First-principles data

With r2SCAN, we obtain for hexagonal LiZnSb [P63mc, #186] (pressure: 6 GPa) a mean atomic volume of 18 Å3/atom.
Calculations on AlPt [R-3m, #166] with PBE yield a theoretical E_gap of 0.0 eV. As measured, AlPt (cubic chiral B20 (FeSi type), P213) has a band gap of 0 eV (metallic, no gap).
With PBE, we obtain for AsAlO3 [R3m, #160] (pressure: 1.5 GPa) a reciprocal of the direction-averaged inverse hole effective mass of 1.431 m₀.
With PBEsol+U, we obtain for Li2MnF5 [C2/c, #15] (+2% strain along the [010] axis, no transverse cell relaxation) (remark: not the ground state) a largest local spin magnetic moment μ_spin of 3.701 Bohr magnetons.
Calculations on SiC [Cm, #8] with PBEsol yield an average DOS within approximately ±0.2 eV of the Fermi level of 0.162 states/eV per atom.
Calculations on LaAuSi [I41md] with PBE yield an average DOS within approximately ±0.2 eV of the Fermi level of 0.730 states/eV per atom.
Calculations on PtPdGeSi [P21/m] (+1% biaxial strain in the (100) plane, other dimensions held) with TPSS yield an average DOS within approximately ±0.2 eV of the Fermi level of 0.282 states/eV per atom, a total energy per atom referenced to zero strain of 3.267 meV/atom and an average of the two in-plane principal stresses (tension taken as positive) of 3.268 GPa.
Calculations on Hf2ZrTiS8 [P2/m, #10] with PBE+D3(BJ) yield a unit-cell edge length a of 6.155 Å, a cell parameter along the b axis of 3.556 Å, a lattice constant c of 11.38 Å, a ρ of 5.020 g/cm^3, an average nearest-neighbor distance of 2.494 Å and a conventional unit-cell parameter β of 90.05 deg.
Calculations on GeSn2N4 [R3m] with HSE06@PBE yield a theoretical Eg^dir of 1.359 eV.
With r2SCAN, we obtain for Ti2PdZn [P4/mmm, #123] ((001) biaxial strain, ε = -2%) a mean atomic volume of 15 Å3/atom.
With r2SCAN, we obtain for Zn2As2O7 [C2/m, #12] a mean atomic volume of 12 Å3/atom. Measurements on Zn2As2O7 (C2/c) find a volume of 12.13 Å³/atom (240 K, diffraction).
With r2SCAN, we obtain for ordered PbS0.8Se0.2 [C2/m, #12] ((001) biaxial strain, ε = -1.5%) a total energy per atom referenced to zero strain of 4.324 meV/atom and an average of the two in-plane principal stresses (tension taken as positive) of -1.679 GPa.
With PBE, we obtain for RbW2O6 [Fd-3m, #227] an average DOS within approximately ±0.4 eV of the Fermi level of 0.501 states/eV per atom.
Calculations on AuAlAsBr [R3m, #160] with PBE yield an electron effective mass m* of 0.16 m₀.
Calculations on YInAl2N4 [R3m, #160] (fixed YInGa2N4 cell) with PBEsol yield an average nearest-neighbor distance of 2.222 Å and a mean bond length between the Al site and its 6 nearest neighbours of 2.176 Å.
Calculations on Cs2TlFeF6 [Fm-3m, #225] with PBE yield a unit-cell edge length a of 9.375 Å, a ρ of 5.159 g/cm^3 and an average nearest-neighbor distance of 2.321 Å. In the lab, it shows a = 9.222 Å (cubic elpasolite).
With PBE, we obtain for fluorite ZrO2 a theoretical Eg^dir of 3.898 eV. As measured, ZrO2 (monoclinic, P21/c) has a smallest direct gap of 5.3 eV (electron energy loss spectroscopy).
Calculations on NbW2 [I4/mmm, #139] ((001) biaxial strain, ε = -1.6%) with PET-MAD-S 1.6 (machine-learned potential) yield a total energy per atom referenced to zero strain of 9.361 meV/atom and an average of the two in-plane principal stresses (tension taken as positive) of -5.777 GPa.
With PBE, we obtain for TiO2-B (+2.4% uniaxial strain parallel to [010]) a reciprocal of the direction-averaged inverse hole effective mass of 3.454 m₀, a total energy per atom referenced to zero strain of 4.650 meV/atom and a longitudinal stress in uniaxial tension (+) or compression (−) of 5.247 GPa. In the lab, unstrained TiO2 (anatase, I41/amd) shows a hole mass of 0.8 m_e.
With PBE0@PBE, we obtain for a nanosheet of SnSb2Te4 a theoretical E_gap of 1.3 eV.
Calculations on a nanosheet of InS (+1.5% in-plane uniaxial strain perpendicular to the shortest lattice vector) with rev-vdW-DF2 yield an EA of 5.0 eV.
With PBE, we obtain for MgCdSSe [P3m1, #156] ((10-10) biaxial strain, ε = -2.4%) (remark: without LO-TO splitting) a top zone-centre optical mode of 304 cm⁻¹.
Calculations on rhombohedral BaTiO3 [R3m, #160] (-1.5% uniaxial strain parallel to [0001]) with rigid-ion Morse (force field) (remark: doubtful) yield a mean atomic volume of 13 Å3/atom. Experiment gives unstrained BaTiO3 (R3m) a volume of 12.84 Å³/atom (diffraction).
With HSE03, we obtain for a sheet of Mo2SeS3 (-1.6% biaxial strain in its plane) (remark: doubtful) an EA of 3.6 eV.
With GFN1-xTB (tight binding), we obtain for Mo6PbSe4S4 [P-1, #2] a mean atomic volume of 21 Å3/atom.
Calculations on L12 Fe3Ge with PBE yield a lowest Γ-point phonon frequency excluding acoustic modes (imaginary reported as negative) of 165.2 cm⁻¹.
With r2SCAN, we obtain for Na3PaF8 [I4/mmm] (-1.2% uniaxial strain along [001]) a theoretical E_gap of 5.0 eV.
Calculations on ordered Zr0.5Ti0.5Cu [Cm, #8] with PBEsol yield a formation energy from the elements of -0.1 eV atom⁻¹.
With PBE+D3, we obtain for MgCdZnTe3 [P3m1] an electron effective mass m* of 0.11 m₀.
Calculations on AuAg2In [P3m1] with PBE yield a lowest Γ-point phonon frequency excluding acoustic modes (imaginary reported as negative) of 43.29 cm⁻¹.
With LDA, we obtain for BeCd2HgTe4 [Pmm2, #25] a reciprocal of the direction-averaged inverse hole effective mass of 0.162 m₀.
With EAM (force field), we obtain for AuAg [R-3m] a mean atomic volume of 17 Å3/atom.